Simulation summary

| crystal | space group | case | theory | remark | theoretical band gap E_g [eV] | measured |
|---|---|---|---|---|---|---|
| monoclinic Ba2ZnSi2O7 | C2/c, No. 15 | - | r2SCANh | - | 5.69 | - |
| TlCr5Se8 | C2/m | - | rev-vdW-DF2 | - | 0.35 | - |
| pyrite-type zinc disulfide | - | with r2SCAN cell and atomic positions | G₀W₀@HSE06 | - | 2.96 | band gap 2.7 eV |
| orthorhombic Cs2CdSn3Se8 | P212121, No. 19 | - | DFT (PBE) | - | 1.33 | band gap 2.16 eV (orthorhombic) |
| monoclinic Ba2V4Te3O18 | C2/c, No. 15 | with r2SCAN cell and atomic positions | HSE06 hybrid DFT | - | 4.19 | - |
| monoclinic dithallium telluride | C2/c, No. 15 | - | vdW-DF2 | it relaxed far from the starting structure | 0.87 | - |
| P-phase NaNbO3 | Pbcm | - | PBE0 | - | 4.67 | optical gap 3.5 eV (at an unstated temperature, by electron energy-loss spectroscopy, on a polycrystal) |
| δ-NaAsSe2 | - | geometry: r2SCAN-rVV10 | G₀W₀@HSE06 | - | 2.15 | NaAsSe2 (gamma, monoclinic Pc): band gap 1.87 eV (powder, 300 K, diffuse reflectance) |
| Cu2CoSnS4 | I-42m | - | RPBE | - | 0.24 | - |
| orthorhombic CsSc(SeO3)2 | Pnma, No. 62 | with r2SCAN cell and atomic positions | DD-RSH-CAM with spin-orbit coupling | - | 7.83 | optical gap 5.2 eV (298 K, UV-vis diffuse reflectance) |
| BaZnOS | Cmcm | - | HSE06 hybrid DFT | - | 3.42 | optical gap 3.9 eV (give or take 0.3, at an unstated temperature, by diffuse-reflectance spectroscopy) |
| cubic vanadium monoxide | - | geometry: r2SCAN+U | GLLB-SC | - | 2.09 | - |
| tetragonal bismuth oxide iodide | - | geometry: r2SCAN-rVV10 | G₀W₀@r2SCAN | - | 2.79 | band gap 1.73 eV |
| Sn2P2Se6 | P21/c | - | PBE0 | - | 2.58 | band gap 1.73 eV (single crystal) |
| orthorhombic La3LuSe6 | Pnnm, No. 58 | - | B3LYP | - | 1.76 | band gap 1.26 eV (powder, diffuse reflectance) |
| zircon-type holmium orthophosphate | - | - | PBE+D3 | 4f levels left out | 6.06 | - |
| monoclinic Cs2Hg3I8 | Cm, No. 8 | geometry: r2SCAN-rVV10 | G₀W₀@PBE | - | 3.02 | - |
| calcite-type VBO3 | R-3c | - | HSE06+D3 | - | 2.78 | - |
| orthorhombic Ba2InSbSe5 | Cmc21, No. 36 | geometry: r2SCAN-rVV10 | PBE0 | - | 2.09 | band gap 1.92 eV (powder) |
| rock-salt BaTe | Fm-3m | on the r2SCAN+rVV10 structure | G₀W₀@r2SCAN | - | 2.98 | - |
| γ-Si3N4 | Fd-3m | on the r2SCAN structure | G₀W₀@r2SCAN | - | 5.45 | band gap 4.8 eV (c (cubic)) |
| cubic rubidium hexabromostannate | - | - | HSEsol | - | 2.37 | - |
| orthorhombic lithium thiogermanate | Pnma, No. 62 | - | B3LYP | - | 3.96 | band gap 4.13 eV (orthorhombic) |
| orthorhombic iridium diselenide | Pnma, No. 62 | with r2SCAN cell and atomic positions | HSE06 hybrid DFT | - | 0.68 | optical gap 1.0 eV (298 K, approximate) |
| EuF2 | Fm-3m | - | B3LYP | - | 2.56 | - |
| monoclinic Hg3Se2Br2 | C2/m, No. 12 | - | vdW-DF-cx | - | 1.23 | band gap 2.22 eV (direct) |
| orthorhombic CsHoZnTe3 | Cmcm, No. 63 | geometry: r2SCAN-rVV10 | HISS | 4f levels left out | 2.33 | band gap 2.12 eV (approximate value) |
| rock salt ytterbium monosulfide | Fm-3m, No. 225 | with r2SCAN cell and atomic positions | HSE06 hybrid DFT | - | 0.63 | band gap 1.0 eV (approximate value) |
| gamma-copper iodide | F-43m, No. 216 | - | DFT-LDA | - | 1.22 | band gap 3.1 eV (zincblende) |
| 1T-germanium diiodide | - | geometry: r2SCAN-rVV10 | G₀W₀@PBE | - | 2.70 | band gap 2.59 eV (optical measurement) |
| cubic LiCu3TiS4 | P-43m, No. 215 | with r2SCAN cell and atomic positions | HSE06 with spin-orbit coupling | - | 2.55 | band gap 2.23 eV (powder, diffuse reflectance) |
| langbeinite-type thallium cadmium sulfate | - | - | PBE0 | - | 6.78 | - |